Calculated properties

DFT (PBEsol) run on W2IrPt [Cmmm] finished: phonon-limited resistivity at 300 K = 14.2 μΩ cm
DFT (PBEsol) run on anti-CdI2-type Ti2O finished: phonon-limited resistivity at 300 K = 22.8 μΩ cm
DFT (r2SCAN) run on NiGaAs [F-43m] finished: phonon-limited resistivity at 300 K = 17.0 μΩ cm
DFT (r2SCAN) run on ZrWSi [Fmmm] finished: phonon-limited resistivity at 300 K = 56.0 μΩ cm
DFT (PBEsol) run on HfZrSnC [P63mc] finished: phonon-limited resistivity at 300 K = 16.6 μΩ cm
DFT (PBEsol) run on Ir3Au [Cmmm] finished: phonon-limited resistivity at 300 K = 15.1 μΩ cm
DFT (PBEsol) run on Sc3AlC [Cmmm] (remark: doubtful) finished: phonon-limited resistivity at 300 K = 75.9 μΩ cm
DFT (PBEsol) run on TaTiGe2Si2 [C2] finished: phonon-limited resistivity at 300 K = 14.3 μΩ cm
DFT (r2SCAN) run on CaLi2 [Fd-3m] finished: phonon-limited resistivity at 300 K = 7.7 μΩ cm
DFT (r2SCAN) run on YRh4P3 [P4/mmm] finished: phonon-limited resistivity at 300 K = 28.8 μΩ cm
DFT (r2SCAN) run on AuCu5Sn2 [I4/mmm], on the lattice of AuCu5Ga2 finished: phonon-limited resistivity at 300 K = 4.7 μΩ cm
DFT (r2SCAN) run on ScNiCuZn [F-43m] finished: phonon-limited resistivity at 300 K = 21.6 μΩ cm
DFT (PBEsol) run on TiW2MoSi8 [Pmmm] finished: phonon-limited resistivity at 300 K = 17.8 μΩ cm
DFT (r2SCAN) run on V2MoCu [P4/nmm] finished: phonon-limited resistivity at 300 K = 23.7 μΩ cm
DFT (PBEsol) run on Zn2PtAg [Pmmm] finished: phonon-limited resistivity at 300 K = 6.7 μΩ cm
DFT (PBEsol) run on LaNiCuSi2 [I-4m2] finished: phonon-limited resistivity at 300 K = 13.7 μΩ cm
DFT (PBEsol) run on Zr6CO2 [P-31m] (remark: doubtful) finished: phonon-limited resistivity at 300 K = 133.2 μΩ cm
DFT (r2SCAN) run on Heusler ScPd2Sn [Fm-3m] finished: phonon-limited resistivity at 300 K = 47.3 μΩ cm; vs measured: resistivity = 86.38 μΩ cm (polycrystal, 300 K, ac van der Pauw four-probe)
DFT (r2SCAN) run on Zr6PdIn [Pm-3] finished: phonon-limited resistivity at 300 K = 80.9 μΩ cm
DFT (r2SCAN) run on Ca2PdAgP2 [P-6m2], on the lattice of Ca2PdCuP2 finished: phonon-limited resistivity at 300 K = 14.3 μΩ cm
DFT (r2SCAN) run on Zr2TaMo3 [P2/m] finished: phonon-limited resistivity at 300 K = 25.4 μΩ cm
DFT (PBEsol) run on B3N2As [P3m1], at 4 GPa finished: phonon-limited resistivity at 300 K = 16.0 μΩ cm
DFT (PBEsol) run on NbNiAs [P-62m], on the lattice of MoNiAs finished: phonon-limited resistivity at 300 K = 47.5 μΩ cm
DFT (r2SCAN) run on Zr5NbN6 [P-6m2] finished: phonon-limited resistivity at 300 K = 45.7 μΩ cm
DFT (r2SCAN) run on ZrTaAlC [P63mc], on the lattice of TiTaAlC finished: phonon-limited resistivity at 300 K = 13.4 μΩ cm
DFT (PBEsol) run on Ti2Si [Immm] finished: phonon-limited resistivity at 300 K = 35.3 μΩ cm
DFT (r2SCAN) run on Au5SiSb [P4/mmm] finished: phonon-limited resistivity at 300 K = 26.1 μΩ cm
DFT (PBEsol) run on BaZnCu [P-6m2] finished: phonon-limited resistivity at 300 K = 20.9 μΩ cm
DFT (PBEsol) run on YAgAl [P-62m] finished: phonon-limited resistivity at 300 K = 39.8 μΩ cm
DFT (r2SCAN) run on WZrGe2 [P-6m2] finished: phonon-limited resistivity at 300 K = 28.7 μΩ cm
DFT (r2SCAN) run on Ag2Al7 [P-31m] finished: phonon-limited resistivity at 300 K = 6.8 μΩ cm
DFT (PBEsol) run on TiHfNiAu [P4mm] finished: phonon-limited resistivity at 300 K = 18.2 μΩ cm